Computed values

When InAl3N3As in Pm, no. 6 is calculated with GGA-PBEsol, the electronic DOS in a window of about ±0.2 eV centered on the Fermi energy is 0.075 states/eV per atom.

When Y2HfIn2 in Immm, no. 71 is calculated with LDA, the electronic DOS in a window of about ±0.2 eV centered on the Fermi energy is 1.111 states/eV per atom.

We ran r²SCAN+D3(BJ) on NbWSSe3 in P3m1, no. 156 (biaxially strained by +1.6% in the (0001) plane) and found that its electronic DOS in a window of about ±0.2 eV centered on the Fermi energy is 0.521 states/eV per atom, its energy relative to the unstrained structure is 7.517 meV per atom and its average in-plane stress (tensile positive) is 3.561 GPa.

When HfZrTiTe6 in P3m1 is calculated with LDA (VWN), the electronic DOS in a window of about ±0.2 eV centered on the Fermi energy is 0.419 states/eV per atom.

We ran PBEsol+SOC on Zr2VAl3 in R-3m and found that its electronic DOS in a window of about ±0.2 eV centered on the Fermi energy is 0.997 states/eV per atom, its maximum site-projected spin moment is 0.295 Bohr magnetons and its maximum absolute local orbital moment is 0.016 Bohr magnetons.

When InBiS2 in P2/c is calculated with MS-B86bl, the electronic DOS in a window of about ±0.2 eV centered on the Fermi energy is 0.132 states/eV per atom.

When In4BiSb2Se in I-42m, no. 121 (biaxially strained by -1% in the (100) plane) is calculated with HSE06, the electronic DOS in a window of about ±0.2 eV centered on the Fermi energy is 0.231 states/eV per atom, the energy relative to the unstrained structure is 0.986 meV per atom and the average in-plane stress (tensile positive) is -0.441 GPa.

When SrMg2In in F-43m, no. 216 is calculated with vdW-DF3-opt2 (remark: doubtful), the electronic DOS in a window of about ±0.2 eV centered on the Fermi energy is 0.437 states/eV per atom and the Fermi-surface average of v_F is 6.948 10⁵ m/s.

We ran HSE06 on rock-salt InP in Fm-3m, no. 225 (biaxially strained by +1% in the (110) plane) and found that its electronic DOS in a window of about ±0.2 eV centered on the Fermi energy is 0.445 states/eV per atom, its Fermi-surface average of v_F is 7.642 10⁵ m/s, its energy relative to the unstrained structure is 1.633 meV per atom and its average in-plane stress (tensile positive) is 1.421 GPa.

When WNi3 in Pm-3n, no. 223 is calculated with r²SCAN, the electronic DOS in a window of about ±0.2 eV centered on the Fermi energy is 0.234 states/eV per atom and the total energy with respect to the I4/mmm structure is 21.15 meV per atom.

We ran rVV10 on 2Ha-TaSe2 (+1.12% [1-100]/[0001] shear strain) and found that its electronic DOS in a window of about ±0.2 eV centered on the Fermi energy is 0.866 states/eV per atom, its energy relative to the unstrained structure is 0.063 meV per atom and its τ is 0.077 GPa.

When VPdNi2Ge2 in P4mm, no. 99 (at a pressure of 15 GPa) is calculated with HISS, the electronic DOS in a window of about ±0.2 eV centered on the Fermi energy is 0.379 states/eV per atom.

We ran r²SCAN on MgPt2In in P4/mmm and found that its electronic DOS in a window of about ±0.2 eV centered on the Fermi energy is 0.233 states/eV per atom, its Fermi-surface average of v_F is 10.75 10⁵ m/s, its isotropically averaged Drude plasma energy is 7.197 eV, its intraband plasma energy for polarisation parallel to the basal plane is 6.018 eV, its bare c-axis plasma frequency ω_p,c is 9.107 eV and its ⟨ρλ⟩ (orientational average) is 12.03 10⁻¹⁶ Ω m².

We ran LDA on Y3MoRu4 in P4/mmm and found that its electronic DOS in a window of about ±0.2 eV centered on the Fermi energy is 0.560 states/eV per atom.

When hexagonal NbB2 is calculated with MS-B86bl, the electronic DOS in a window of about ±0.2 eV centered on the Fermi energy is 0.338 states/eV per atom and the Fermi-surface average of v_F is 8.399 10⁵ m/s.

We ran HISS on Ti3Cu4 in I4/mmm, no. 139 (uniaxially strained by +0.5% along [001]) and found that its electronic DOS in a window of about ±0.2 eV centered on the Fermi energy is 0.305 states/eV per atom, its spin polarization near E_F is 4.84 %, its maximum site-projected spin moment is 0.698 Bohr magnetons, its energy relative to the unstrained structure is 0.148 meV per atom and its uniaxial normal stress (compression negative) is 0.714 GPa. Experimentally, unstrained Ti3Cu4 (I4/mmm) has an ordered moment of 0.17 μB (single crystal, for Ti, 5 K, single-crystal neutron diffraction).

When BaAu2Sn2 in I4/mmm, no. 139 is calculated with HSE06, the electronic DOS in a window of about ±0.2 eV centered on the Fermi energy is 0.385 states/eV per atom.

When VNb6In in Pm-3 is calculated with SOGGA11, the electronic DOS in a window of about ±0.2 eV centered on the Fermi energy is 1.118 states/eV per atom.

We ran HSE12s on SnPbSi in Imm2, no. 44 and found that its electronic DOS in a window of about ±0.2 eV centered on the Fermi energy is 0.101 states/eV per atom.

When Mo2GeSi3 in P4mm, no. 99 is calculated with HSE06, the electronic DOS in a window of about ±0.2 eV centered on the Fermi energy is 0.047 states/eV per atom, the Hill shear modulus is 193.8 GPa, the aggregate Young's modulus Y (VRH) is 448.2 GPa, the isotropic Poisson ratio (VRH) is 0.156, the longitudinal sound velocity v_l (polycrystalline) is 8.196 km s⁻¹ and the transverse elastic wave velocity in the polycrystal is 5.231 km s⁻¹.

When In2TeS in R3m, no. 160 is calculated with LDA, the electronic DOS in a window of about ±0.2 eV centered on the Fermi energy is 0.240 states/eV per atom and the Fermi-surface average of v_F is 6.605 10⁵ m/s.

We ran HSE06 on MnCo in Pm-3m, no. 221 (+3.6% equibiaxial strain in (110), other strain components zero) and found that its electronic DOS in a window of about ±0.2 eV centered on the Fermi energy is 0.535 states/eV per atom, its spin polarization near E_F is -51.54 % and its maximum site-projected spin moment is 4.096 Bohr magnetons.

When Ti2PtAl3 in Cmmm, no. 65 is calculated with r²SCAN+SOC, the electronic DOS in a window of about ±0.2 eV centered on the Fermi energy is 0.598 states/eV per atom.

When Ag2Au in I4/mmm, no. 139 (+3% equibiaxial strain in (001), other strain components zero) is calculated with GGA-PBEsol, the electronic DOS in a window of about ±0.2 eV centered on the Fermi energy is 0.286 states/eV per atom, the Fermi-surface average of v_F is 11.56 10⁵ m/s, the energy relative to the unstrained structure is 24.05 meV per atom and the average in-plane stress (tensile positive) is 6.945 GPa.

When RhAg2Zn4 in I4/mmm, no. 139 is calculated with OFR2, the electronic DOS in a window of about ±0.2 eV centered on the Fermi energy is 0.302 states/eV per atom.

When LaIr2Ga2 in I4/mmm, no. 139 is calculated with OFR2, the electronic DOS in a window of about ±0.2 eV centered on the Fermi energy is 0.456 states/eV per atom.

We ran r²SCAN+rVV10 on ZrNi2Cu in I-4m2 and found that its electronic DOS in a window of about ±0.2 eV centered on the Fermi energy is 0.278 states/eV per atom and its Fermi-surface average of v_F is 5.730 10⁵ m/s.

We ran PBEsol+SOC on Hf2Mn3Fe in R-3m, no. 166 (uniaxially strained by +2% along [0001]) and found that its electronic DOS in a window of about ±0.2 eV centered on the Fermi energy is 0.975 states/eV per atom, its maximum site-projected spin moment is 1.464 Bohr magnetons and its maximum absolute local orbital moment is 0.059 Bohr magnetons.

We ran GGA-PBEsol on Zr6C2B in P-31m, no. 162 and found that its electronic DOS in a window of about ±0.2 eV centered on the Fermi energy is 0.771 states/eV per atom, its Hill shear modulus is 47.84 GPa, its aggregate Young's modulus Y (VRH) is 125.6 GPa, its elastic stiffness coefficient c11 is 265.8 GPa, its elastic stiffness coefficient c12 is 68.39 GPa and its elastic stiffness coefficient c13 is 45.17 GPa.

When Ni2AuGa in P4/mmm, no. 123 (biaxially strained by -1.2% in the (001) plane) is calculated with WC, the electronic DOS in a window of about ±0.2 eV centered on the Fermi energy is 0.483 states/eV per atom, the Fermi-surface average of v_F is 1.985 10⁵ m/s, the energy relative to the unstrained structure is 2.487 meV per atom and the average in-plane stress (tensile positive) is -2.451 GPa.

We ran N12 on Hf2PbC MAX phase (biaxially strained by -0.75% in the (0001) plane) and found that its electronic DOS in a window of about ±0.2 eV centered on the Fermi energy is 0.402 states/eV per atom, its energy relative to the unstrained structure is 1.864 meV per atom and its average in-plane stress (tensile positive) is -2.072 GPa.

When GeSb3 in R-3m, no. 166 is calculated with r²SCAN, the electronic DOS in a window of about ±0.2 eV centered on the Fermi energy is 0.318 states/eV per atom.